Task: estimate the GGA-PBEsol result for the (001) surface plane of MgFe2O3 (space group I4/mmm) (slab thickness = 19.3 Å).
Answer: surface energy γ 1.0 J/m^2

Q: What does SevenNet-0 (machine-learned potential) give for Ge_Si in YRu2Si2 (space group I4/mmm) (substituted fraction x = 1/10)?
A: The substitution energy is 0.6 eV.

Q: What does HSE06@PBE give for the (110) surface plane of cubic GaAs (slab thickness = 22.0 Å)?
A: The calculated smallest direct gap is 1.398 eV.
In experiments on bulk GaAs (sphalerite, F-43m), the band gap is 1.42 eV (298 K).

Task: estimate the GGA-PBEsol result for neutral V_Sn in Heusler Ru2FeSn (32-atom host supercell).
Answer: DOS within ~0.4 eV of EF 0.893 states/eV per atom, spin polarisation near the Fermi level 32.87 %, net magnetic moment of the simulation cell (spin only) 29.16 μ_B and largest local magnetic moment (spin contribution) 3.008 μ_B

Q: What does DFT-LDA give for a two-dimensional structure of ε-InSe (1 monolayer)?
A: The EA is 4.5 eV.
As measured, InSe (layered, R3m) has an electron affinity of 4.45 eV (few layers).

Task: estimate the GGA-PBEsol result for Y2Sc4AlGaN8 (space group Cmmm).
Answer: average distance between Ga and its 6 nearest neighbours 2.264 Å

Task: estimate the GGA-PBE result for In_Pb in PbTiO3 (space group Cmm2) (25% In doping, +1% biaxial strain in the (110) plane) (remark: doubtful).
Answer: largest local magnetic moment (spin contribution) 0.387 μ_B

Task: estimate the GGA-PBEsol result for cubic perovskite BaSnO3 (remark: doubtful: it includes the strain energy of another functional's geometry).
Answer: formation energy per atom -2.3 eV atom⁻¹

Task: estimate the PBE+D3 result for ordered Al0.375Ga0.625As (space group P1).
Answer: calculated largest eigenvalue gap in the neighborhood of the Fermi level 0.784 eV and calculated energy gap between occupied and unoccupied states 0.784 eV

Q: What does r²SCAN give for HgZnSeTe (space group P3m1)?
A: The average volume per atom is 29 Å3/atom.

Q: What does r²SCAN+rVV10 give for a two-dimensional structure of HfSSe (space group C2/m) (2 layers thick)?
A: The EA is 5.1 eV.

Q: What does PBE+D3(BJ) give for AsP3 (space group Cm)?
A: The mass per unit volume is 3.725 g/cc, the mean NN distance is 2.262 Å, the unit-cell parameter a is 10.37 Å, the unit-cell parameter b is 3.428 Å, the lattice parameter c is 4.211 Å and the angle between the a and c axes of the conventional cell is 90.82 °.

Task: estimate the MS2 result for Sr6SnPbO2 (space group Fm-3m).
Answer: formation energy per atom -1.6 eV atom⁻¹

Q: What does DFT-LDA give for a sheet of Mo2SeS3 (space group Cm) (1 layer)?
A: The EA is 4.1 eV.

Q: What does HSE give for a two-dimensional structure of SnO (space group Pmn21) (4 layers thick)?
A: The E_vac − E_VBM is 5.4 eV.
When SnO (P4/nmm) is measured, the ionisation energy is 4.65 eV (film, p-type, measured in air, photoelectron spectroscopy in air).

Task: estimate the GGA-PBEsol result for IrCS4 (space group P21/c).
Answer: DOS within ~0.4 eV of EF 0.135 states/eV per atom, Hill shear modulus 38.95 GPa and Young's modulus (Voigt–Reuss–Hill average) 96.19 GPa